crystal & symmetry & system & functional & remark & result & experiment \\
\hline
Cu$_{2}$O & Pn$\bar{3}$m & (111) in-plane biaxial strain of -1.2% & optB88-vdW & without LO-TO splitting & highest phonon wavenumber at q = 0 (without LO–TO splitting) 628 cm⁻¹ & unstrained Cu2O (cuprite, Pn-3m): highest zone-centre phonon = 605 cm⁻¹ (single crystal, infrared reflectance with Kramers-Kronig transformation) \\
SrAl$_{2}$HfO$_{6}$ & P4/mmm & - & PBE & - & directionally averaged hole effective mass (harmonic mean) 0.842 m₀; Hill shear modulus 130.3 GPa; modulus of elasticity (Hill average) 318.8 GPa; elastic stiffness constant C$_{11}$ 341.8 GPa; elastic stiffness constant C$_{12}$ 137.7 GPa & - \\
LiPd$_{2}$FeO$_{4}$ & P4/nmm & - & PBE+U & - & heat of formation -1.26 eV/atom & - \\
VO$_{2}$ & I4$_{1}$/amd & at 3 GPa & PBEsol & - & net magnetization 0.33 Bohr magnetons per atom & - \\
LiIr2Sn & Fm-3m & - & PBEsol & - & cell volume per atom 14.4 Å^3/atom & - \\
PdAl$_{2}$ & Fm$\bar{3}$m & - & WC+SOC & - & average DOS within approximately ±0.2 eV of the Fermi level 0.380 states/eV per atom; average Fermi velocity 10.50 10⁵ m/s & - \\
CSi$_{5}$N$_{8}$ & I$\bar{4}$ & - & PET-MAD-S 1.6 (machine-learned potential) & - & K$_{0}$ 280 GPa & - \\
AuYO2 & P4mm & on the lattice of AuInO2 & rev-vdW-DF2 & - & computed band gap 0.00 eV & - \\
NiAgCu$_{2}$ & P4/mmm & - & rSCAN & doubtful: it includes the strain energy of another functional's geometry & heat of formation 0.17 eV/atom & - \\
W4Se7S & Cm & -3% biaxial strain in the (001) plane & mBJ & - & average electron effective mass 0.46 m₀ & - \\
SrCd$_{2}$S$_{3}$ & Cmmm & - & PBEsol & - & cell volume per atom 25.1 Å^3/atom & - \\
ZnSO$_{4}$ & F$\bar{4}$3m & - & PBEsol & - & average electron effective mass 0.51 m₀ & - \\
orthorhombic WP$_{2}$ & - & - & PBE & - & length of lattice vector a 3.188 Å; b-axis lattice constant 11.21 Å; lattice parameter c 5.003 Å; density ρ 9.128 g cm⁻³; avg. NN distance r$_{NN}$ 2.278 Å; distance from tungsten to the closest atom in its first coordination shell 2.495 Å & a = 3.168, b = 11.165, c = 4.975 Å (295 K, X-ray diffraction, on the paper's own axes), density = 9.17 g/cm³ (MoP2 type) \\
LuVAg & Fmm2 & - & PBE & doubtful: it includes the strain energy of another functional's geometry & heat of formation 0.18 eV/atom & - \\
CuAu-ordered GaAlAs2 & P-4m2 & -1% biaxial strain in the (001) plane & SCAN & - & ΔE vs. the undeformed cell 1.825 meV per atom; average in-plane stress (σ$_{xx}$ + σ$_{yy}$)/2 (tensile > 0) -1.261 GPa & - \\
Ru$_{2}$CoNi$_{2}$Si$_{10}$ & R3m & - & PBEsol & - & cell volume per atom 13.6 Å^3/atom & - \\
CoCuAl$_{2}$ & P4mm & - & PBE & - & heat of formation -0.23 eV/atom & - \\
GeBiSbTe4 & - & 2D sheet, +1% in-plane biaxial strain & PBE & - & ΔE vs. the undeformed cell 1.442 meV per atom; avg. in-plane σ$_{2D}$ (tension > 0) 0.978 N/m & - \\
CaTiO$_{3}$ & Pm$\bar{3}$m & - & PET-OMAD-S (machine-learned potential) & - & Hill shear modulus 107.0 GPa; modulus of elasticity (Hill average) 268.6 GPa; elastic stiffness constant C$_{11}$ 355.0 GPa; elastic stiffness constant C$_{12}$ 96.79 GPa; elastic stiffness constant C$_{44}$ 94.37 GPa & CaTiO3 (Pnma): shear modulus = 106 GPa (ultrasonic interferometry) \\
NbBiI & P3m1 & - & PBE+D3(BJ) & - & density ρ 8.896 g cm⁻³; avg. NN distance r$_{NN}$ 2.866 Å; length of lattice vector a 3.450 Å; lattice parameter c 7.766 Å; average distance from the Bi site to its 3 nearest neighbors 3.045 Å & - \\
Hf$_{3}$NbO$_{8}$ & P$\bar{4}$m2 & - & MACE-MPA-0 (machine-learned potential) & - & cell volume per atom 11.2 Å^3/atom & - \\
Ti2NbN3 & P-3m1 & - & PBEsol & doubtful: it includes the strain energy of another functional's geometry & heat of formation -1.71 eV/atom & - \\
ZnGeAs$_{2}$ & R3m & - & rSCAN & - & average DOS within approximately ±0.2 eV of the Fermi level 0.128 states/eV per atom & - \\
Ba$_{2}$SrTi$_{3}$O$_{9}$ & Cm & (001) in-plane biaxial strain of +0.5% & PBE & - & ΔE vs. the undeformed cell 0.379 meV per atom; average in-plane stress (σ$_{xx}$ + σ$_{yy}$)/2 (tensile > 0) 1.260 GPa & - \\